Simulation summary

Within r²SCAN, Y4NS3 [I4/mmm, #139] is found to have a volume per atom of 20 A^3/atom.

Hg2InBr [Cmcm] was studied in r2SCAN+rVV10, where its volume per atom equals 28 A^3/atom.

Experimentally, BaBiBS4 (C2/m) has a volume of 24.76 Å³/atom (293 K, diffraction). Within r²SCAN, BaBiBS4 [P21/m, #11] is found to have a volume per atom of 23 A^3/atom.

Within r²SCAN, CuCoTe6 [R-3] is found to have a volume per atom of 25 A^3/atom.

Within r²SCAN, SrPd3Sn [Imma, #74] is found to have a volume per atom of 23 A^3/atom.

Rb2MgVBr6 [R-3m, #166] was studied in r2SCAN+U+rVV10, where its volume per atom equals 30 A^3/atom.

Experiment gives Na3Fe3(PO4)4 (C2/c) a volume of 12.72 Å³/atom (diffraction). Within r2SCAN+U, Na3Fe3(PO4)4 [C2/c, #15] is found to have a volume per atom of 13 A^3/atom.

Within r²SCAN, Ba2Ag [C2/m, #12] is found to have a volume per atom of 46 A^3/atom.